formula  symmetry  functional  remark  ω_max(Γ) [cm-1]  measured
Ta4AlC3 MAX phase  -  RPBE  without LO-TO splitting  693  highest zone-centre phonon 685 cm⁻¹ (α, highest Raman-active mode, E1g, Raman spectroscopy)
silicon  -  rVV10  without LO-TO splitting  498  highest zone-centre phonon 520 cm⁻¹ (Raman scattering)
rock-salt YbS  Fm-3m  BEEF-vdW  without LO-TO splitting  194  zone-centre TO phonon 195 cm⁻¹ (300 K)
cubic boron arsenide  #216  rVV10  without LO-TO splitting  669  highest zone-centre phonon 697.7 cm⁻¹ (zinc blende, single crystal, Raman spectroscopy)
c-boron nitride  -  MS2  without LO-TO splitting  1085  highest zone-centre phonon 1056 cm⁻¹ (zinc blende (cubic), Raman scattering)
α-bismuth telluride  -  r2SCAN+rVV10, harmonic  without LO-TO splitting  146  highest zone-centre phonon 134 cm⁻¹ (tetradymite, Raman spectroscopy)
chalcopyrite ZnGeP2  I-42d  PET-OMAD, harmonic, on a structure that the potential relaxed and DFT didn't  without LO-TO splitting  385  highest zone-centre phonon 399 cm⁻¹ (optical phonon spectroscopy)
LiYF4  I41/a  HSEsol  without LO-TO splitting  465  highest zone-centre phonon 447 cm⁻¹ (Raman)